With HSE06, we obtain for tantalum [P6₃/mmc] a calculated band gap of 0.0 eV. When Ta (Im-3m) is measured, the band gap is 0 eV (a metal, no gap).

With HSE06, we obtain for AuInSTe [Cm] a calculated band gap of 0.0 eV.